{"formula": "reaction RuCp2* → Ru(Cp)* + (Cp)* on Ru/Si-terminated CsCl-type RuSi(110)", "xc": "optB88-vdW//rev-vdW-DF2", "remark": "the same calculation in rev-vdW-DF2 missed its lab check; the saddle is mainly another motion than the bond's breaking", "activation barrier from the adsorbed reactant [eV]": 2.17, "energy of the transition state relative to the gas-phase reactant [eV]": 1.50}
{"formula": "the second transition state in the aqueous cleavage of the Si-N bond of Si(OH)3-N(CH3)2 (a cluster model of SiCN) by F⁻", "case": "3 further explicit waters, etchant at 1 mol/L, associative path; at this point: Si-N breaks", "xc": "ωB97M-V/SMD//B3LYP-D4", "Si-N Wiberg bond order (bond to the leaving group)": 0.21, "intrinsic atomic orbital charge on the central Si [e]": 1.88, "intrinsic atomic orbital charge on the leaving N [e]": -0.49}
{"formula": "unsaturated bond on a Ga atom bonded to three N atoms, close to the interface of SiO₂ on the polar faces of Al₀.₂₅Ga₀.₇₅N", "case": "0.6 Å into the Al0.25Ga0.75N from interface 1, the metal face, (0001), of Al0.25Ga0.75N against SiO2, total charge +1, reaction: Ga-H + H on an anion → bare Ga + H2", "xc": "r²SCAN", "remark": "one path at one site in one model; the reactants have a lower arrangement; not checked against measurements", "forward barrier [eV]": 0.29, "reaction energy (final less initial state) [eV]": 0.22}
{"formula": "the reaction IrCp(CO)* → Ir(Cp)* + CO* on Al/Ir-terminated IrAl(110)", "xc": "rev-vdW-DF2", "Ir-C distance in the transition state (breaking bond) [Å]": 2.65, "magnitude of the transition state's imaginary frequency (rigid slab) [cm-1]": 65, "net Bader charge on the adsorbate in the transition state [e]": -0.93, "zero-point correction to the forward barrier [eV]": 0.00}
{"formula": "bare TiN(100) surface", "case": "full inhibitor layer of thiophene (bound by thiophene → C4H3S* + ½ H2), 1.78 nm² cell, 3.9 molecules per nm²", "xc": "r²SCAN+rVV10", "remark": "this method missed its lab check on layers' densities and losses; its electronic state is in doubt; this layer may not form", "mean reaction energy per molecule [eV]": -0.48, "reaction energy of putting back the most weakly held molecule [eV]": -0.45}
{"formula": "gas-phase dissociative ionization e⁻ + InMe(NEt2) → In(NEt2) + CH3⁺ + 2 e⁻", "xc": "ωB97M-V//ωB97X-D3(BJ)", "remark": "not checked against measurements", "thermochemical threshold energy at 0 K [eV]": 10.52}
{"formula": "Ga₂InAu₂", "sg": "P6₃/mmc, no. 194", "lab value": "a = 4.21, c = 12.986 Å (single crystal, 293 K, single-crystal X-ray diffraction)", "xc": "r²SCAN", "lattice constant a [Å]": 4.2217, "lattice constant c [Å]": 13.0581}
{"formula": "gas-phase dissociation HNsBu2 → NsBu2 + H", "case": "parent molecule: di-sec-butylamine", "xc": "ωB97M-V//ωB97X-D3(BJ)", "remark": "not checked against measurements", "bond dissociation energy at 0 K [eV]": 3.91}
{"formula": "symmetrical tilt grain boundary (303̄2)[12̄10] in hcp titanium", "xc": "GGA-PBEsol", "remark": "the same calculation in r2SCAN missed its lab check; may depend on the cell's size", "grain boundary energy [J/m²]": 0.590}
{"formula": "the gas-phase reaction Si(nPr)(OMe)3 → Si(nPr)(OMe)2 + OMe", "xc": "CCSD(T)//PBE0-D3(BJ)", "remark": "not checked against measurements", "bond dissociation enthalpy at 298 K [kJ/mol]": 515.8}
{"formula": "clean Ru(0001)", "case": "C atom (bonded to 3 H and C; one of 2 alike) of intact adsorbed tricarbonyl(2,3-dimethylbutadiene)ruthenium, coverage 0.99 per nm²", "xc": "PBEsol ΔSCF on r²SCAN+rVV10 geometries", "remark": "not checked against measurements; at best metastable, as a reacted form is lower; the hole is probably overscreened in this small cell; a charge-transfer final state, so the main line may lie higher", "core-level C 1s binding-energy shift (relative to C bonded to 3 H and C in gaseous Ru(dmbd)(CO)3, after adding the adsorbate-free surface's work function) [eV]": -0.79}
{"formula": "amorphous SiO2 with 4.1 OH per nm²", "case": "etch step (*O)3SiF + COF2(g) → (*O)2SiF2 + *OCOF (COF2 breaking the Si-O back bond), at the Si that starts bonded to F at 1.58, O at 1.60, O at 1.61 and O at 1.63 Å, whose 1.63 Å bond breaks, 1.45 nm² cell", "xc": "RPBE//r²SCAN+rVV10", "remark": "r2SCAN+rVV10 missed its lab check on barriers; one patch of a glass that a learned potential made; one site of one small amorphous model; the reference surface relaxed to a lower form; the surface is metastable, as it has a lower form", "activation barrier (from the adsorbed state) [eV]": 2.03, "transition-state energy (relative to the separated reactants) [eV]": 2.23, "reverse barrier [eV]": 3.42, "overall barrier (largest rise from any state to a later one) [eV]": 2.23}
{"formula": "the intermediate in the aqueous cleavage of the Ge-Si bond of Ge(SiH3)(OH)2-SiH3 (a cluster model of SiGe) by H2F3⁻", "case": "3 further explicit waters, etchant at 1 mol/L, direct path with no adduct; at this point: with the bond broken and a new group on the center", "xc": "B3LYP-D4/C-PCM", "Ge-Si distance (bond to the leaving group) [Å]": 4.590, "Ge-F distance (new bond) [Å]": 1.792, "angle between the new bond and the bond to the leaving group [degrees]": 88}
{"formula": "B (interstitial) at the Al₃Sc/TiN coincidence interface ((111)∥(111), Ti-terminated TiN)", "case": "one solute atom per 0.87 nm², matched at 1:4 surface cells, rotated by 0°, TiN strained by -3.4% and -3.4%", "xc": "r²SCAN", "remark": "this method missed its lab check; an idealized interface, with no sites tried inside the TiN; the conductor would break within itself first", "Rice-Wang change in the work of separation per solute atom (negative if embrittling) (solute on the TiN fracture surface) [eV]": -0.42, "change in the work of separation per area (solute on the TiN fracture surface) [J/m²]": -0.08}
{"formula": "CuAu-ordered AlGaAs₂", "sg": "P4̄m2, no. 115", "case": "Bi substituting for Ga (BiGa), an ordered alloy, with the pure elements as reservoirs", "xc": "HSE", "remark": "not checked against measurements", "formation energy with Fermi level in mid gap [eV]": 2.51, "most stable charge with Fermi level in mid gap [e]": 0.00, "formation energy with Fermi level at valence band top (charge +2) [eV]": 1.26, "formation energy with Fermi level at valence band top (charge +1) [eV]": 1.65, "formation energy with Fermi level at valence band top (charge 0) [eV]": 2.51}
{"formula": "interstitial Cu in amorphous TiN", "case": "relaxed from the largest voids, mean over sites", "xc": "r²SCAN", "remark": "not checked against measurements; a learned potential made the glass; the glass settled further at some sites", "solution energy (against bulk Cu) [eV]": 1.25}
{"formula": "H interstitial near the SiO₂–Si(111) interface", "case": "1.2 Å into the amorphous SiO2 from interface 2, bonded to 1 O at charge +1, bonded to 1 Si at charge -1", "xc": "HSE", "remark": "one site in one model", "net spin moment (charge state -1) [μB]": 0.00, "length of the H atom's shortest bond, to Si (charge state -1) [Å]": 1.519, "intrinsic atomic orbital (IAO) charge of the H atom (charge state -1) [e]": -0.18}
{"formula": "L10 AuCu", "sg": "P4/mmm, no. 123", "xc": "RPBE + Boltzmann transport", "remark": "the same calculation in r2SCAN missed its lab check; the lattice has imaginary phonons at 295 K in one or more functionals", "phonon-limited resistivity at 673 K (along a) [μΩ cm]": 7.65, "phonon-limited resistivity at 673 K (along c) [μΩ cm]": 8.26, "phonon-limited resistivity at 673 K (averaged over directions) [μΩ cm]": 7.84}
{"formula": "bare Cu(111)", "case": "reaction RuO4 → RuO3* + O* at a full inhibitor layer of aniline (bound by aniline → C6H6N* + ½ H2; 5.4 per nm²), less one molecule per cell,, 1.48 nm² cell, gas at 10 Pa", "xc": "transition-state theory on optB88-vdW//r²SCAN+rVV10", "remark": "not checked against measurements; from a constrained structure, not a true saddle; the rate leaves out the wait in a deeper state, so may be far too fast; the top may be a constrained point on the way into the layer; with estimated vibrations", "log10 of the reverse rate constant in s⁻¹ (250 °C)": -6.2, "log10 of the reaction probability per collision (250 °C)": -8.6}
{"formula": "reaction SiH* → H* + Si* on Ni/Si-terminated NiSi(010) (axes b < a < c)", "xc": "harmonic transition-state theory on optB88-vdW//rev-vdW-DF2", "remark": "the same calculation in rev-vdW-DF2 missed its lab check on barriers", "log10 of the forward rate constant in s⁻¹ (200 °C)": 11.3, "log10 of the forward rate constant in s⁻¹ (300 °C)": 11.5, "log10 of the forward rate constant in s⁻¹ (400 °C)": 11.7, "log10 of the backward rate constant in s⁻¹ (300 °C, per site at unit coverages)": 11.1}
{"formula": "gaseous RhCl2⁻", "case": "triplet, anion of: rhodium dichloride", "xc": "ωB97X-D3(BJ)", "harmonic wavenumber (mode 1 of 4 in ascending order) [cm-1]": 76, "harmonic wavenumber (mode 2 of 4 in ascending order) [cm-1]": 77, "harmonic wavenumber (mode 3 of 4 in ascending order) [cm-1]": 272, "harmonic wavenumber (mode 4 of 4 in ascending order) [cm-1]": 339}
{"formula": "gas-phase dissociative electron attachment e⁻ + AlH2(OiPr) → AlH(OiPr)⁻ + H", "xc": "CCSD(T)//ωB97X-D3(BJ)", "remark": "not checked against measurements", "thermochemical threshold energy at 0 K [eV]": 2.37}
{"formula": "chlorine incorporated in place of oxygen in the amorphous InGaZnO₄ network", "case": "at an O site originally bonded to Ga at 1.83 Å, In at 2.11 Å, In at 2.18 Å, In at 2.27 Å, Fermi level at the conduction band minimum, against ½Cl2 and ½O2", "xc": "HSE", "remark": "a learned potential made the glass; not checked against measurements; one site in one model; the ion has left its site, so it's more like an interstitial near a neutral vacancy; includes a lasting rearrangement of the glass", "formation energy (charge -1) [eV]": 2.51}
{"formula": "cadmium atom replacing tin in a free-standing 1T-SnS₂ monolayer", "xc": "rev-vdW-DF2", "remark": "such values missed their lab check", "transition level above valence band (+1/0) [eV]": 0.31, "transition level below conduction band (+1/0) [eV]": 1.18, "transition level relative to the vacuum level (+1/0) [eV]": -6.64, "transition level above valence band (0/-2) [eV]": 1.30, "transition level below conduction band (0/-2) [eV]": 0.19, "transition level relative to the vacuum level (0/-2) [eV]": -5.65}